Simulation summary

uvarovite (Ca₃Cr₂Si₃O₁₂)
functional: MS2
incompressibility: 159 GPa
experiment: bulk modulus = 162 GPa (300 K, Brillouin scattering)

tetragonal tungsten disilicide
functional: r2SCANh
incompressibility: 243 GPa
experiment: bulk modulus = 222 GPa

NiSO4·H2O (space group C2/c)
functional: r2SCAN+rVV10, Reuss's bound, as under hydrostatic pressure
incompressibility: 69 GPa
experiment: bulk modulus = 60 GPa (monoclinic kieserite type (alpha), high-pressure crystallography)

wurtzite aluminum nitride (space group P6₃mc, #186)
functional: r2SCAN+rVV10
incompressibility: 212 GPa
experiment: bulk modulus = 210 GPa (wurtzite, 300 K)

orthorhombic samarium aluminate
functional: DFT (LDA)
incompressibility: 206 GPa
experiment: bulk modulus = 198 GPa (orthorhombic perovskite, Brillouin scattering)

antigorite (Mg₄₈Si₃₄O₈₅(OH)₆₂)
functional: HSE06+D3, Reuss's bound, as under hydrostatic pressure
incompressibility: 67 GPa

cubic sodium chlorate
functional: SCAN
incompressibility: 33 GPa
experiment: bulk modulus = 26 GPa (single crystal, 298 K, from single-crystal elastic constants)

B2 cobalt aluminide (space group Pm3̄m, #221)
functional: HSE06+D3
incompressibility: 138 GPa
experiment: bulk modulus = 162 GPa

W (space group Im-3m)
functional: HSEsol
incompressibility: 350 GPa
experiment: bulk modulus = 311 GPa (293 K)

Ti₂InC MAX phase
functional: r2SCANh
incompressibility: 144 GPa
experiment: bulk modulus = 148 GPa (211 MAX phase, hexagonal, powder, 300 K, high-pressure synchrotron XRD in DAC)

CaB3O3(OH)5·4H2O (space group P21/c)
functional: DFT (r2SCAN)
incompressibility: 32 GPa

pentatitanium trisilicide (space group P6₃/mcm, #193)
functional: r2SCAN+D4
incompressibility: 150 GPa
experiment: bulk modulus = 140 GPa (single crystal, Hill average of elastic constants measured by resonance)

aluminum antimonide (space group F4̄3m, #216)
functional: revPBE
incompressibility: 47 GPa
experiment: bulk modulus = 58.2 GPa (zincblende)

B27 iron monoboride
functional: optB88-vdW
incompressibility: 285 GPa
experiment: bulk modulus = 248 GPa (powder, X-ray diffraction in a diamond anvil cell to 24 GPa)

rutile MgF2 (space group P42/mnm)
functional: revPBE+D3
incompressibility: 93 GPa
experiment: bulk modulus = 99.1 GPa

rock-salt chromium nitride
functional: DFT (PBE)
incompressibility: 251 GPa
experiment: bulk modulus = 257 GPa (powder, 300 K, synchrotron X-ray diffraction in a large-volume press)

iridium triarsenide (space group Im3̄, #204)
functional: BEEF-vdW
incompressibility: 118 GPa
experiment: bulk modulus = 150 GPa (skutterudite)

CoS2 (space group Pa-3)
functional: PET-OMat, Reuss's bound at 300 K, on a structure that the potential relaxed and DFT didn't
incompressibility: 121 GPa
experiment: bulk modulus = 118.3 GPa (cattierite, single crystal, isothermal, linear P-V fit to 3.6 GPa, static compression)

rhombohedral Sb (space group R-3m)
functional: r2SCAN+rVV10, Reuss's bound, as under hydrostatic pressure
incompressibility: 36 GPa
experiment: bulk modulus = 38.2 GPa (rhombohedral)

cobalt monophosphide (space group Pnma, #62)
functional: rev-vdW-DF2
incompressibility: 199 GPa

hexagonal tungsten carbide
functional: BEEF-vdW
incompressibility: 382 GPa
experiment: bulk modulus = 384 GPa (multi-anvil XRD equation of state)

A15 V₃Ge (space group Pm3̄n, #223)
functional: DFT (PBE)
incompressibility: 185 GPa
experiment: bulk modulus = 168 GPa

eta-TiNi₃
functional: LAK
incompressibility: 197 GPa

CuSe3Br (space group Pmna)
functional: HSE06, Reuss's bound, as under hydrostatic pressure
incompressibility: 14 GPa